Simulation summary

At the r2SCAN level, Al2 Be1 N4 Si1 in I$\bar{4}$2m shows a lattice thermal conductivity κ$_{a}$ at 300 K from r2SCAN BTE calculations of 101.99 W m-1 K-1, a b-axis lattice thermal conductivity at 300 K from the Boltzmann transport equation with r2SCAN of 101.99 W m-1 K-1, a lattice thermal conductivity κ$_{L}$ in the c direction at 300 K from the phonon BTE with the r2SCAN functional of 118.41 W m-1 K-1, a phonon MFP at 50% of cumulative κ$_{L}$ at 300 K from the Boltzmann transport equation with r2SCAN of 127.2 nm, an isotopically pure average lattice thermal conductivity at 300 K (r2SCAN, BTE) of 108.59 W m-1 K-1 and a r2SCAN BTE 4ph share of heat-carrying phonon scattering at T = 300 K of 2.4 %. At the r²SCAN+D4 level, As3 Ge2 Si1 in C2/m shows a lattice thermal conductivity κ$_{a}$ at 300 K from r2SCAN BTE calculations of 5.69 W m-1 K-1, a b-axis lattice thermal conductivity at 300 K from the Boltzmann transport equation with r2SCAN of 37.64 W m-1 K-1, a lattice thermal conductivity κ$_{L}$ in the c direction at 300 K from the phonon BTE with the r2SCAN functional of 7.67 W m-1 K-1, a r2SCAN BTE 4ph share of heat-carrying phonon scattering at T = 300 K of 6.0 %, a phonon MFP at 50% of cumulative κ$_{L}$ at 300 K from the Boltzmann transport equation with r2SCAN of 130.4 nm and an isotopically pure average lattice thermal conductivity at 300 K (r2SCAN, BTE) of 18.82 W m-1 K-1. According to r2SCAN, LiBO2 in I-42d has a lattice thermal conductivity κ$_{a}$ at 300 K from r2SCAN BTE calculations of 34.68 W m-1 K-1, a b-axis lattice thermal conductivity at 300 K from the Boltzmann transport equation with r2SCAN of 34.68 W m-1 K-1, a lattice thermal conductivity κ$_{L}$ in the c direction at 300 K from the phonon BTE with the r2SCAN functional of 37.86 W m-1 K-1, a phonon MFP at 50% of cumulative κ$_{L}$ at 300 K from the Boltzmann transport equation with r2SCAN of 71.5 nm, an isotopically pure average lattice thermal conductivity at 300 K (r2SCAN, BTE) of 36.95 W m-1 K-1 and a r2SCAN BTE 4ph share of heat-carrying phonon scattering at T = 300 K of 3.7 %. At the r2SCAN level, Co4 Ga11 Zn1 in P2/m (remark: without scattering by electrons; metallic, and in good metals electrons carry most of the heat; the lattice part leaves out scattering by electrons, so may be too high) shows a lattice thermal conductivity κ$_{a}$ at 300 K from r2SCAN BTE calculations of 2.52 W m-1 K-1, a b-axis lattice thermal conductivity at 300 K from the Boltzmann transport equation with r2SCAN of 1.73 W m-1 K-1, a lattice thermal conductivity κ$_{L}$ in the c direction at 300 K from the phonon BTE with the r2SCAN functional of 2.42 W m-1 K-1, an isotopically pure average lattice thermal conductivity at 300 K (r2SCAN, BTE) of 2.23 W m-1 K-1 and a r2SCAN Boltzmann-transport lattice thermal conductivity κ$_{l}$ along the best-conducting direction at 300 K of 2.55 W m-1 K-1. At the r²SCAN+rVV10 level, chalcopyrite MgSiAs$_{2}$ shows a lattice thermal conductivity κ$_{a}$ at 300 K from r2SCAN BTE calculations of 19.60 W m-1 K-1, a b-axis lattice thermal conductivity at 300 K from the Boltzmann transport equation with r2SCAN of 19.60 W m-1 K-1, a lattice thermal conductivity κ$_{L}$ in the c direction at 300 K from the phonon BTE with the r2SCAN functional of 19.88 W m-1 K-1, a phonon MFP at 50% of cumulative κ$_{L}$ at 300 K from the Boltzmann transport equation with r2SCAN of 215.0 nm, an isotopically pure average lattice thermal conductivity at 300 K (r2SCAN, BTE) of 19.91 W m-1 K-1 and a r2SCAN BTE 4ph share of heat-carrying phonon scattering at T = 300 K of 11.0 %. According to r²SCAN+rVV10, Mg1 Te1 in F$\bar{4}$3m has a lattice thermal conductivity κ$_{a}$ at 300 K from r2SCAN BTE calculations of 15.26 W m-1 K-1, a b-axis lattice thermal conductivity at 300 K from the Boltzmann transport equation with r2SCAN of 15.26 W m-1 K-1, a lattice thermal conductivity κ$_{L}$ in the c direction at 300 K from the phonon BTE with the r2SCAN functional of 15.26 W m-1 K-1, a phonon MFP at 50% of cumulative κ$_{L}$ at 300 K from the Boltzmann transport equation with r2SCAN of 123.3 nm, an isotopically pure average lattice thermal conductivity at 300 K (r2SCAN, BTE) of 16.02 W m-1 K-1 and a r2SCAN BTE 4ph share of heat-carrying phonon scattering at T = 300 K of 18.4 %. According to r²SCAN+rVV10, Cd1 Cu4 S8 Sn2 Zn1 in P$\bar{4}$2m has a lattice thermal conductivity κ$_{a}$ at 300 K from r2SCAN BTE calculations of 7.45 W m-1 K-1, a b-axis lattice thermal conductivity at 300 K from the Boltzmann transport equation with r2SCAN of 7.45 W m-1 K-1, a lattice thermal conductivity κ$_{L}$ in the c direction at 300 K from the phonon BTE with the r2SCAN functional of 5.74 W m-1 K-1, a phonon MFP at 50% of cumulative κ$_{L}$ at 300 K from the Boltzmann transport equation with r2SCAN of 154.9 nm, an isotopically pure average lattice thermal conductivity at 300 K (r2SCAN, BTE) of 7.00 W m-1 K-1 and a r2SCAN BTE 4ph share of heat-carrying phonon scattering at T = 300 K of 23.2 %. At the r2SCAN level, La1 Lu1 O3 in Pnma shows a lattice thermal conductivity κ$_{a}$ at 300 K from r2SCAN BTE calculations of 2.82 W m-1 K-1, a b-axis lattice thermal conductivity at 300 K from the Boltzmann transport equation with r2SCAN of 2.82 W m-1 K-1, a lattice thermal conductivity κ$_{L}$ in the c direction at 300 K from the phonon BTE with the r2SCAN functional of 2.65 W m-1 K-1, a phonon MFP at 50% of cumulative κ$_{L}$ at 300 K from the Boltzmann transport equation with r2SCAN of 36.0 nm, an isotopically pure average lattice thermal conductivity at 300 K (r2SCAN, BTE) of 2.77 W m-1 K-1 and a r2SCAN BTE 4ph share of heat-carrying phonon scattering at T = 300 K of 19.6 %. At the r²SCAN+rVV10 level, Ga4 Ge1 Sb2 Se1 in I$\bar{4}$2m shows a lattice thermal conductivity κ$_{a}$ at 300 K from r2SCAN BTE calculations of 10.20 W m-1 K-1, a b-axis lattice thermal conductivity at 300 K from the Boltzmann transport equation with r2SCAN of 10.20 W m-1 K-1, a lattice thermal conductivity κ$_{L}$ in the c direction at 300 K from the phonon BTE with the r2SCAN functional of 9.32 W m-1 K-1, a phonon MFP at 50% of cumulative κ$_{L}$ at 300 K from the Boltzmann transport equation with r2SCAN of 99.9 nm, an isotopically pure average lattice thermal conductivity at 300 K (r2SCAN, BTE) of 10.09 W m-1 K-1 and a r2SCAN BTE 4ph share of heat-carrying phonon scattering at T = 300 K of 11.0 %. At the r²SCAN+rVV10 level, O1 Se1 Sr1 Zn1 in P6$_{3}$mc shows a lattice thermal conductivity κ$_{a}$ at 300 K from r2SCAN BTE calculations of 6.16 W m-1 K-1, a b-axis lattice thermal conductivity at 300 K from the Boltzmann transport equation with r2SCAN of 6.16 W m-1 K-1, a lattice thermal conductivity κ$_{L}$ in the c direction at 300 K from the phonon BTE with the r2SCAN functional of 3.61 W m-1 K-1, a phonon MFP at 50% of cumulative κ$_{L}$ at 300 K from the Boltzmann transport equation with r2SCAN of 21.4 nm, an isotopically pure average lattice thermal conductivity at 300 K (r2SCAN, BTE) of 5.41 W m-1 K-1 and a r2SCAN BTE 4ph share of heat-carrying phonon scattering at T = 300 K of 11.2 %. At the r²SCAN+rVV10 level, CuIn2AsS2 in I-4m2 (remark: without scattering by electrons) shows a lattice thermal conductivity κ$_{a}$ at 300 K from r2SCAN BTE calculations of 7.34 W m-1 K-1, a b-axis lattice thermal conductivity at 300 K from the Boltzmann transport equation with r2SCAN of 7.34 W m-1 K-1, a lattice thermal conductivity κ$_{L}$ in the c direction at 300 K from the phonon BTE with the r2SCAN functional of 4.61 W m-1 K-1, an isotopically pure average lattice thermal conductivity at 300 K (r2SCAN, BTE) of 6.44 W m-1 K-1 and a r2SCAN Boltzmann-transport lattice thermal conductivity κ$_{l}$ along the best-conducting direction at 300 K of 7.34 W m-1 K-1. At the r2SCAN level, Hg2 O4 Pb1 in C2/m shows a lattice thermal conductivity κ$_{a}$ at 300 K from r2SCAN BTE calculations of 10.39 W m-1 K-1, a b-axis lattice thermal conductivity at 300 K from the Boltzmann transport equation with r2SCAN of 5.74 W m-1 K-1, a lattice thermal conductivity κ$_{L}$ in the c direction at 300 K from the phonon BTE with the r2SCAN functional of 4.70 W m-1 K-1, a phonon MFP at 50% of cumulative κ$_{L}$ at 300 K from the Boltzmann transport equation with r2SCAN of 35.4 nm, an isotopically pure average lattice thermal conductivity at 300 K (r2SCAN, BTE) of 6.59 W m-1 K-1 and a r2SCAN BTE 4ph share of heat-carrying phonon scattering at T = 300 K of 9.9 %. According to r²SCAN+D4, Si2 Te1 in Cmcm (remark: without scattering by electrons) has a lattice thermal conductivity κ$_{a}$ at 300 K from r2SCAN BTE calculations of 26.61 W m-1 K-1, a b-axis lattice thermal conductivity at 300 K from the Boltzmann transport equation with r2SCAN of 1.15 W m-1 K-1, a lattice thermal conductivity κ$_{L}$ in the c direction at 300 K from the phonon BTE with the r2SCAN functional of 19.06 W m-1 K-1, an isotopically pure average lattice thermal conductivity at 300 K (r2SCAN, BTE) of 16.96 W m-1 K-1 and a κ$_{lat}$ along the highest-conductivity axis (T = 300 K, r2SCAN+rVV10) of 26.6 W m-1 K-1. At the r²SCAN+rVV10 level, Ca1 P2 Zn2 in P$\bar{3}$m1 shows a lattice thermal conductivity κ$_{a}$ at 300 K from r2SCAN BTE calculations of 7.99 W m-1 K-1, a b-axis lattice thermal conductivity at 300 K from the Boltzmann transport equation with r2SCAN of 7.99 W m-1 K-1, a lattice thermal conductivity κ$_{L}$ in the c direction at 300 K from the phonon BTE with the r2SCAN functional of 5.30 W m-1 K-1, a phonon MFP at 50% of cumulative κ$_{L}$ at 300 K from the Boltzmann transport equation with r2SCAN of 53.9 nm, an isotopically pure average lattice thermal conductivity at 300 K (r2SCAN, BTE) of 7.34 W m-1 K-1 and a r2SCAN BTE 4ph share of heat-carrying phonon scattering at T = 300 K of 6.9 %. In experiments on it, the thermal conductivity is 3.3 W/(m K) (295 K, experimental lattice thermal conductivity). According to r2SCAN, Al1 Cu1 Te4 Zn2 in I$\bar{4}$2m has a lattice thermal conductivity κ$_{a}$ at 300 K from r2SCAN BTE calculations of 11.27 W m-1 K-1, a b-axis lattice thermal conductivity at 300 K from the Boltzmann transport equation with r2SCAN of 11.27 W m-1 K-1, a lattice thermal conductivity κ$_{L}$ in the c direction at 300 K from the phonon BTE with the r2SCAN functional of 11.17 W m-1 K-1, a phonon MFP at 50% of cumulative κ$_{L}$ at 300 K from the Boltzmann transport equation with r2SCAN of 202.7 nm, an isotopically pure average lattice thermal conductivity at 300 K (r2SCAN, BTE) of 11.52 W m-1 K-1 and a r2SCAN BTE 4ph share of heat-carrying phonon scattering at T = 300 K of 15.4 %. At the r2SCAN level, Mg4 S1 Se3 in R3m shows a lattice thermal conductivity κ$_{a}$ at 300 K from r2SCAN BTE calculations of 19.14 W m-1 K-1, a b-axis lattice thermal conductivity at 300 K from the Boltzmann transport equation with r2SCAN of 19.14 W m-1 K-1, a lattice thermal conductivity κ$_{L}$ in the c direction at 300 K from the phonon BTE with the r2SCAN functional of 12.91 W m-1 K-1, a phonon MFP at 50% of cumulative κ$_{L}$ at 300 K from the Boltzmann transport equation with r2SCAN of 79.1 nm, an isotopically pure average lattice thermal conductivity at 300 K (r2SCAN, BTE) of 18.34 W m-1 K-1 and a r2SCAN BTE 4ph share of heat-carrying phonon scattering at T = 300 K of 13.2 %. At the r2SCAN level, Mg1 Te3 Zn2 in Cc shows a lattice thermal conductivity κ$_{a}$ at 300 K from r2SCAN BTE calculations of 12.47 W m-1 K-1, a b-axis lattice thermal conductivity at 300 K from the Boltzmann transport equation with r2SCAN of 11.74 W m-1 K-1, a lattice thermal conductivity κ$_{L}$ in the c direction at 300 K from the phonon BTE with the r2SCAN functional of 12.26 W m-1 K-1, a phonon MFP at 50% of cumulative κ$_{L}$ at 300 K from the Boltzmann transport equation with r2SCAN of 400.6 nm, an isotopically pure average lattice thermal conductivity at 300 K (r2SCAN, BTE) of 12.36 W m-1 K-1 and a r2SCAN BTE 4ph share of heat-carrying phonon scattering at T = 300 K of 18.2 %. At the r2SCAN level, β-Li$_{2}$BeSiO$_{4}$ shows a lattice thermal conductivity κ$_{a}$ at 300 K from r2SCAN BTE calculations of 27.87 W m-1 K-1, a b-axis lattice thermal conductivity at 300 K from the Boltzmann transport equation with r2SCAN of 25.61 W m-1 K-1, a lattice thermal conductivity κ$_{L}$ in the c direction at 300 K from the phonon BTE with the r2SCAN functional of 28.16 W m-1 K-1, a phonon MFP at 50% of cumulative κ$_{L}$ at 300 K from the Boltzmann transport equation with r2SCAN of 81.1 nm, an isotopically pure average lattice thermal conductivity at 300 K (r2SCAN, BTE) of 27.67 W m-1 K-1 and a r2SCAN BTE 4ph share of heat-carrying phonon scattering at T = 300 K of 4.0 %. At the r2SCAN level, CsPt2S3 in R-3m shows a lattice thermal conductivity κ$_{a}$ at 300 K from r2SCAN BTE calculations of 3.74 W m-1 K-1, a b-axis lattice thermal conductivity at 300 K from the Boltzmann transport equation with r2SCAN of 3.74 W m-1 K-1, a lattice thermal conductivity κ$_{L}$ in the c direction at 300 K from the phonon BTE with the r2SCAN functional of 0.50 W m-1 K-1, a phonon MFP at 50% of cumulative κ$_{L}$ at 300 K from the Boltzmann transport equation with r2SCAN of 17.8 nm, an isotopically pure average lattice thermal conductivity at 300 K (r2SCAN, BTE) of 2.70 W m-1 K-1 and a r2SCAN BTE 4ph share of heat-carrying phonon scattering at T = 300 K of 13.8 %. At the r²SCAN+rVV10 level, K3SbSe4 in R3c shows a lattice thermal conductivity κ$_{a}$ at 300 K from r2SCAN BTE calculations of 0.35 W m-1 K-1, a b-axis lattice thermal conductivity at 300 K from the Boltzmann transport equation with r2SCAN of 0.35 W m-1 K-1, a lattice thermal conductivity κ$_{L}$ in the c direction at 300 K from the phonon BTE with the r2SCAN functional of 0.32 W m-1 K-1, a phonon MFP at 50% of cumulative κ$_{L}$ at 300 K from the Boltzmann transport equation with r2SCAN of 1.7 nm, an isotopically pure average lattice thermal conductivity at 300 K (r2SCAN, BTE) of 0.34 W m-1 K-1 and a r2SCAN BTE 4ph share of heat-carrying phonon scattering at T = 300 K of 31.2 %. According to r²SCAN+rVV10, MgGeAs2 in I-42d has a lattice thermal conductivity κ$_{a}$ at 300 K from r2SCAN BTE calculations of 14.24 W m-1 K-1, a b-axis lattice thermal conductivity at 300 K from the Boltzmann transport equation with r2SCAN of 14.24 W m-1 K-1, a lattice thermal conductivity κ$_{L}$ in the c direction at 300 K from the phonon BTE with the r2SCAN functional of 15.93 W m-1 K-1, a phonon MFP at 50% of cumulative κ$_{L}$ at 300 K from the Boltzmann transport equation with r2SCAN of 166.6 nm, an isotopically pure average lattice thermal conductivity at 300 K (r2SCAN, BTE) of 15.12 W m-1 K-1 and a r2SCAN BTE 4ph share of heat-carrying phonon scattering at T = 300 K of 10.0 %. At the r2SCAN level, O4 Sr1 Te1 in Pbcn shows a lattice thermal conductivity κ$_{a}$ at 300 K from r2SCAN BTE calculations of 3.26 W m-1 K-1, a b-axis lattice thermal conductivity at 300 K from the Boltzmann transport equation with r2SCAN of 1.80 W m-1 K-1, a lattice thermal conductivity κ$_{L}$ in the c direction at 300 K from the phonon BTE with the r2SCAN functional of 3.95 W m-1 K-1, a phonon MFP at 50% of cumulative κ$_{L}$ at 300 K from the Boltzmann transport equation with r2SCAN of 21.2 nm, an isotopically pure average lattice thermal conductivity at 300 K (r2SCAN, BTE) of 3.04 W m-1 K-1 and a r2SCAN BTE 4ph share of heat-carrying phonon scattering at T = 300 K of 6.0 %. According to r2SCAN, La6Ge3N2 in I4/mmm (remark: without scattering by electrons; metallic, and in good metals electrons carry most of the heat; the lattice part leaves out scattering by electrons, so may be too high) has a lattice thermal conductivity κ$_{a}$ at 300 K from r2SCAN BTE calculations of 1.78 W m-1 K-1, a b-axis lattice thermal conductivity at 300 K from the Boltzmann transport equation with r2SCAN of 1.78 W m-1 K-1, a lattice thermal conductivity κ$_{L}$ in the c direction at 300 K from the phonon BTE with the r2SCAN functional of 1.15 W m-1 K-1, an isotopically pure average lattice thermal conductivity at 300 K (r2SCAN, BTE) of 1.57 W m-1 K-1 and a r2SCAN Boltzmann-transport lattice thermal conductivity κ$_{l}$ along the best-conducting direction at 300 K of 1.78 W m-1 K-1. According to r2SCAN, Hf5 K4 O12 in P$\bar{3}$m1 has a lattice thermal conductivity κ$_{a}$ at 300 K from r2SCAN BTE calculations of 4.47 W m-1 K-1, a b-axis lattice thermal conductivity at 300 K from the Boltzmann transport equation with r2SCAN of 4.47 W m-1 K-1, a lattice thermal conductivity κ$_{L}$ in the c direction at 300 K from the phonon BTE with the r2SCAN functional of 3.11 W m-1 K-1, a phonon MFP at 50% of cumulative κ$_{L}$ at 300 K from the Boltzmann transport equation with r2SCAN of 23.2 nm, an isotopically pure average lattice thermal conductivity at 300 K (r2SCAN, BTE) of 4.03 W m-1 K-1 and a r2SCAN BTE 4ph share of heat-carrying phonon scattering at T = 300 K of 8.0 %.